At the r2SCAN meta-GGA level, HfCu2In(110) surface (space group Fm-3m, cubic) (film thickness 6.7 Å) shows a γ_surf of 1.60 J m-2.
At the HSE06 hybrid DFT level, BaPdSn3(100) surface (space group I4mm, tetragonal) (film thickness 9.8 Å) shows a theoretical VBM–CBM gap of 0.00 eV.
According to rVV10, a two-dimensional (2D) nanosheet of MoTlOI4 (space group C2, monoclinic) (2 layers thick) (remark: not the ground state) has a VBM depth below vacuum of 5.52 eV.
Measurements on Ba2LaRuO6 (P-1) find an ordered moment of 1.96 μB (powder, for Ru, neutron diffraction). According to B1WC, Ba2LaRuO6 (space group P-1, triclinic) (remark: not the ground state) has a theoretical widest gap in the density of states around E_F of 1.858 eV, a theoretical gap between the highest occupied and lowest unoccupied levels of 1.858 eV and a largest on-site spin moment of 2.108 μ_B.
At the DFT (PBEsol) level, ordered ZrCuSi0.75Ge0.25As (space group I-42m, tetragonal) shows a ΔE_mix vs. P4/nmm ZrCuGeAs and P4/nmm ZrCuSiAs of 1.672 meV/atom.
As measured, undoped As2S3 (amorphous) has an optical gap of 2.35 eV. At the HSE06+D3(BJ) level, Cd substituting for As (site 1 of 4) in anorpiment (As2S3) (space group P-1) (1 in 16) shows a theoretical widest gap in the density of states around E_F of 2.281 eV and a theoretical gap between the highest occupied and lowest unoccupied levels of 0.000 eV.
At the DFT (PBEsol) level, Rh5AgIn4 (space group P4/mmm, tetragonal) shows an elastic tensor component C33 of 229.2 GPa, an elastic tensor component C44 of 94.58 GPa, a Poisson's ratio from the Hill-averaged bulk and shear moduli of 0.331, an aggregate compressional wave velocity V_P of 4.835 km s⁻¹, an isotropic aggregate V_S of 2.429 km s⁻¹ and a Debye temperature derived from elastic moduli of 321.9 K.
According to r2SCAN meta-GGA, the point defect P_As in InAsS4 (space group I-4, tetragonal) (sublattice concentration 1/5) has a lattice constant a of 5.808 angstrom, a c-axis length of 9.258 angstrom, an average distance from the impurity site to the 4 nearest atoms of 2.045 angstrom and a volumetric strain based on volume per atom of -1.154 %.
According to BEEF-vdW, AgCuSb(100) surface (space group I4/mmm, tetragonal) (film thickness 8.3 Å) (remark: doubtful: it includes the strain energy of another functional's geometry) has a γ_surf of 0.66 J m-2.
According to DFT (PBEsol), TiCuSb(001) surface (space group I4/mmm, tetragonal) (film thickness 20.1 Å) has a D(E) averaged from about 0.2 eV below to about 0.2 eV above E_F of 0.663 states/eV per atom.
According to DFT (PBEsol), ZnBi2O6 (space group P-31m, trigonal) has a D(E) averaged from about 0.2 eV below to about 0.2 eV above E_F of 0.361 states/eV per atom, a G_H of 36.69 GPa, a Young's modulus E in the Hill approximation of 99.57 GPa, an elastic tensor component C11 of 213.7 GPa, an elastic tensor component C12 of 130.7 GPa and an elastic tensor component C13 of 75.23 GPa.
At the DFT (PBEsol) level, Mg4La2IrRh (space group Amm2, orthorhombic) shows a B_0 of 63 GPa.
According to HSEsol, UBi2O6(11-20) surface (space group P-3m1, trigonal) (film thickness 5.8 Å) has a theoretical direct band gap of 3.580 eV.
At the r2SCAN+D3(BJ)-ATM level, TiMoSi (space group Pnma, orthorhombic) shows a theoretical VBM–CBM gap of 0.00 eV.
Measurements on LaH3 (Fm-3m) find an optical gap of 1.87 eV. According to HSE06 hybrid DFT, LaH3 (space group P6_3/mmc, hexagonal) has a theoretical VBM–CBM gap of 1.09 eV.
At the DFT (PBEsol) level, the neutral point defect W_Fe in V2WFe (space group Fm-3m, cubic) (32 atoms per supercell) (remark: doubtful: the average over energy may be far from the value at the Fermi level itself, and can even change the other way) shows a D(E) averaged from about 0.4 eV below to about 0.4 eV above E_F of 0.735 states/eV per atom.